Calculated properties

WC-type hafnium nitride by DFT (PBEsol) (remark: doubtful: it includes the strain energy of another functional's geometry) => ΔE relative to the B1 phase 396.3 meV/atom
HfMoS3 (space group P21/m) by MACE-MPA-0 (machine-learned potential) => B0 88 GPa
SnGeSi2O8 (space group Cmmm) by DFT (PBEsol) => first-shell O bond distance (max.) 2.209 Å
L10 FeNi (space group P4/mmm), -3% [110] uniaxial strain by DFT (PBE) => DOS within ~0.2 eV of EF 0.621 states/eV per atom, mean Fermi velocity ⟨vF⟩ 4.584 10⁵ m/s, spin polarisation near the Fermi level -25.93 %, largest atomic spin magnetic moment 2.536 Bohr magnetons, strain-induced change in total energy 3.612 meV/atom, stress along the uniaxial loading direction (positive for tension) -3.212 GPa; vs observed: unstrained FeNi (alloy, Fm-3m): ordered moment 2.6 μB (for Fe, neutron diffuse scattering)
SrPbSi2O6 (space group P4/mmm) by DFT (PBEsol) => calculated lowest direct band-gap energy E_dir 3.167 eV
Hf2ZrTiO8 (space group Pmm2) by SevenNet-l3i5 (machine-learned potential) => E_form -3.3 eV/atom
CdHgZnS3 (space group Imm2) by revTPSS (remark: doubtful: it includes the strain energy of another functional's geometry) => E_form -0.4 eV/atom
Bi4O4SeTe (space group C2/m), +1.5% [001] uniaxial strain by MACE-MPA-0 (machine-learned potential) => strain-induced change in total energy 1.249 meV/atom, stress along the uniaxial loading direction (positive for tension) 1.356 GPa
Fe3Co2Pt (space group P4/mmm) by DFT (PBE) => DOS within ~0.2 eV of EF 0.730 states/eV per atom, spin polarisation near the Fermi level -57.07 %, largest atomic spin magnetic moment 2.864 Bohr magnetons
ellisite (Tl3AsS3) by DFT (PBEsol) => V/N 26 A^3/atom; vs observed: volume 26.41 Å³/atom (diffraction)
PbSi5C3Ge3 (space group P3m1), at 8 GPa by rev-vdW-DF2 => calculated bandgap energy 0.0 eV
Cu12Sn2SiGe (space group Fmm2), biaxially strained by -1% in the (010) plane by MACE-MPA-0 (machine-learned potential) => V/N 13 A^3/atom
Sr4NdMn5O15 (space group C2/m) by PBE+U => E_form -2.6 eV/atom
rutile tin dioxide (space group P42/mnm), biaxially strained by +1.2% in the (110) plane by GW (G₀W₀@PBE) => calculated bandgap energy 2.0 eV; vs observed: unstrained SnO2 (rutile, P42/mnm): band gap 3.7 eV
Mg2SnZnO4 (space group I4mm), at 2 GPa by DFT (PBEsol) => conduction-band effective mass 0.31 m0
Co3IrCr3C7 (space group Cmcm) by DFT (PBE) => unit-cell parameter a 3.758 Å, unit-cell parameter b 19.57 Å, c-axis lattice parameter 7.333 Å
FeSi-type ruthenium monosilicide (space group P213) by HSE06@PBE => calculated bandgap energy 0.5 eV; vs observed: band gap 0.26 eV (electrical transport)
MgZn5O6 (space group R3), biaxially strained by -3% in the (10-10) plane by DFT (PBEsol) => harmonic mean of the directional hole effective masses 0.584 m0, strain-induced change in total energy 11.20 meV/atom, average in-plane stress (tensile positive) -4.622 GPa
MgZnSnSe4 (space group I-4) by PET-MAD-S 1.6 (machine-learned potential) => shear modulus (VRH average) 17.65 GPa, VRH Young's modulus 44.69 GPa, C11 44.50 GPa, C12 19.70 GPa, C13 27.90 GPa, C33 49.43 GPa
Re3Mn3Sn2 (space group Pm) by r2SCAN meta-GGA => total magnetic moment per atom 1.0 μ_B/atom
Mn2WO6 (space group Cmce) by PBE+U => calculated band gap on the k-point mesh, which may exceed the true gap (0 if below 0.1 eV) 0.00 eV
MnFeNi (space group P3m1), +3.6% shear, axes [0001] and [1-100] by WC => DOS within ~0.2 eV of EF 1.278 states/eV per atom, mean Fermi velocity ⟨vF⟩ 2.795 10⁵ m/s
CuAu-ordered AlInAs2 (space group P-4m2), -1.2% biaxial strain in the (001) plane by DFT (PBE) => V/N 26 A^3/atom
BaZnOS (barium zinc oxysulfide) (space group Cmcm), -2% [100] uniaxial strain by MACE-MPA-0 (machine-learned potential) => strain-induced change in total energy 2.283 meV/atom, stress along the uniaxial loading direction (positive for tension) -1.789 GPa
La2ScRuO6 (space group Fm-3m) by DFT (PBEsol) => E_form -2.8 eV/atom
Hg2CrO4 (space group I4/mmm) by PW91 (remark: doubtful: it includes the strain energy of another functional's geometry) => E_form -0.8 eV/atom
Ge2As2Te5 (space group P-3m1), biaxially strained by -2.4% in the (0001) plane by HSE06@PBE => calculated bandgap energy 0.3 eV
ZrTi3Si2Ge2 (space group Pm) by PET-OMAD-S (machine-learned potential) => B0 135 GPa
BaCa2F6 (space group P-3m1) by PET-MAD-S 1.6 (machine-learned potential) => shear modulus (VRH average) 29.13 GPa, VRH Young's modulus 77.22 GPa, C11 104.7 GPa, C12 58.52 GPa, C13 53.26 GPa, C33 124.3 GPa
Hf2Ti7 (space group Amm2), +3% [100] uniaxial strain by WC => calculated bandgap energy 0.0 eV
ordered Hf0.5Zr0.5O2 (space group Cmmm), -0.8% [001] uniaxial strain by GLLB-SC => calculated bandgap energy 6.7 eV
gamma-InSe (space group R3m) by PET-MAD-S 1.6+D3(BJ) (machine-learned potential) => V/N 29 A^3/atom